Calculated properties

[r2SCAN meta-GGA] trigonal GeO6Si2 (space group #145): ε_s = 5.0
[r2SCAN meta-GGA] cubic CN5Na3 (space group #221): ε_s = 6.0
[r²SCAN, with HSE06's ε∞] monoclinic Mn2O6Ti (space group #12): ε_s = 36.7
[r²SCANh] tetragonal AlAs4GaGeMg (space group #82): ε_s = 11.3
[r2SCAN meta-GGA] rhombohedral NaO3Ta (space group #161): ε_s = 87.4; vs measured: NaO3Ta (Pnma): static permittivity = 113.8 (polycrystal, microwave measurement at 3.52 GHz)
[GGA-PBEsol] monoclinic GaLiO6Ti2 (space group #8): ε_s = 27.6
[r2SCAN meta-GGA] Sc2TiO5 (space group Cmcm): ε_s = 21.4
[r²SCANh] cubic O4Ru2Si (space group #227): ε_s = 11.8
[r2SCAN meta-GGA] tetragonal Br3OTa (space group #139): ε_s = 7.0
[r²SCAN, with HSE06's ε∞] LiGdTi2O6 (space group Cmc21): ε_s = 45.6
[r2SCAN meta-GGA] TlGaO3 (space group P63/mmc): ε_s = 13.7
[r2SCAN meta-GGA] β-Bi2O3: ε_s = 34.2; vs measured: Bi2O3 (P21/c): static permittivity = 18.2 (298 K, at 2 MHz)
[r2SCAN meta-GGA] Ba3Y2O6 (space group I4/mmm): ε_s = 46.6
[r²SCANh] SiC (space group P63/mmc): ε_s = 9.4; vs measured: SiC (α, P63mc): static permittivity = 9.7 (static (0 Hz))
[r2SCAN meta-GGA] epsilon-VO(PO4) (space group Cc): ε_s = 12.2
[r²SCAN+U, with HSE06's ε∞] tetragonal Cr2MoO6 (space group #136): ε_s = 21.5
[r²SCANh] orthorhombic Bi2O7Ti2 (space group #46): ε_s = 68.1; vs measured: Bi2O7Ti2 (Fd-3m): static permittivity = 104
[r²SCANh] Ba2TiTa2WO12 (space group P3): ε_s = 16.2
[HSEsol] tetragonal Se4Sm2Sr (space group #122): ε_s = 18.8
[r²SCAN+U] CaNb2O6 (space group C2/m): ε_s = 15.0; vs measured: CaNb2O6 (Pbcn): static permittivity = 22.8 (298 K, component 11, at 5-500 kHz)
[r²SCAN+U, with HSE06's ε∞] monoclinic Al5Ca4FeH2O26Si6 (space group #6): ε_s = 13.3
[B3LYP] GeO2 (space group I4/m): ε_s = 9.2; vs measured: GeO2 (P42/mnm): static permittivity = 14.5 (single crystal, in the basal plane, infrared reflectance)
[r²SCANh] Rb4Hf4Ge3O16 (space group Pc): ε_s = 8.5
[r²SCAN+U, with HSE06's ε∞] monoclinic CuGdLaO6Ti (space group #4): ε_s = 41.8
[HSEsol] monoclinic Cd3MgP8Si4 (space group #9): ε_s = 10.8